With GGA-PBEsol, we obtain for Hf2 Nb1 Rh6 Zn3 (space group Immm) (-1.5% uniaxial deformation along [010]) (remark: without LO-TO splitting) a highest zone-center phonon of 226 cm-1.
Experiment gives unstrained Bi2Se3 (rhombohedral alpha, R-3m) a highest zone-centre phonon of 172 cm⁻¹ (single crystal, Raman spectroscopy). With HSE06+D3(BJ), we obtain for rhombohedral Bi2Se3 (space group R-3m) (+1.2% uniaxial deformation along [11-20]) (remark: without LO-TO splitting) a highest zone-center phonon of 190 cm-1.
With r²SCAN+D3(BJ), we obtain for Bi1 S3 Sb1 (space group Pmn21) (remark: without LO-TO splitting) a highest zone-center phonon of 326 cm-1.
With HSE, we obtain for VNb (space group Fd-3m) (remark: doubtful: a missing or small moment may come from starting with too little spin, or none; without LO-TO splitting) a highest zone-center phonon of 234 cm-1.
With rVV10, we obtain for TlSiTe3 (space group C2/m) (remark: without LO-TO splitting) a highest zone-center phonon of 425 cm-1.
With optB88-vdW, we obtain for As2 Pb1 Te4 (space group R-3m) (remark: without LO-TO splitting) a highest zone-center phonon of 177 cm-1.
Calculations on Ge3 La1 Pt1 (space group I4mm) (+1.5% uniaxial deformation along [001]) with r²SCAN (remark: without LO-TO splitting) yield a highest zone-center phonon of 228 cm-1.
When unstrained BaO (Fm-3m) is measured, the highest zone-centre phonon is 146 cm⁻¹ (infrared TO mode). With B3LYP, we obtain for NiAs-type BaO (space group P63/mmc) (-2.4% uniaxial deformation along [1-100]) (remark: without LO-TO splitting) a highest zone-center phonon of 430 cm-1.
Experimentally, Bi1 O4 Sb1 (C2/c) has a highest zone-centre phonon of 783 cm⁻¹ (powder, Raman). With r²SCAN+D3(BJ), we obtain for Bi1 O4 Sb1 (space group Cm) (remark: without LO-TO splitting) a highest zone-center phonon of 807 cm-1.
Experimentally, Hf1 O2 (monoclinic, P21/c) has a highest zone-centre phonon of 774 cm⁻¹ (highest Raman-active mode, Raman spectroscopy). Calculations on Hf1 O2 (space group P-3m1) with r²SCAN+D3(BJ) (remark: without LO-TO splitting) yield a highest zone-center phonon of 568 cm-1.
Experimentally, Ba1 O3 Ti1 (P4mm) has a highest zone-centre phonon of 515 cm⁻¹ (single crystal, Raman). With GGA-PBEsol, we obtain for Ba1 O3 Ti1 (space group R-3) (remark: without LO-TO splitting) a highest zone-center phonon of 680 cm-1.
With GGA-PBEsol, we obtain for Zn6HfO8 (space group Fm-3m) (remark: without LO-TO splitting) a highest zone-center phonon of 631 cm-1.
With HSE, we obtain for C49-TiSi2 (ε_biax = +2% in the (100) plane) (remark: without LO-TO splitting) a highest zone-center phonon of 456 cm-1.
Calculations on Co1 Sn2 (space group I4/mcm) (+2.4% uniaxial deformation along [100]) with PET-OMat-S (machine-learned potential) (remark: without LO-TO splitting) yield a highest zone-center phonon of 211 cm-1.
Calculations on Al1 Ga2 Ni2 (space group P-3m1) (ε_biax = +0.5% in the (0001) plane) with PET-OMAD-S (machine-learned potential) (remark: without LO-TO splitting) yield a highest zone-center phonon of 348 cm-1.
With PET-OMat-S (machine-learned potential), we obtain for Ca1 Ga1 Si1 Zn2 (space group I4mm) (fixed SrZn2GaSi cell) (remark: without LO-TO splitting) a highest zone-center phonon of 301 cm-1.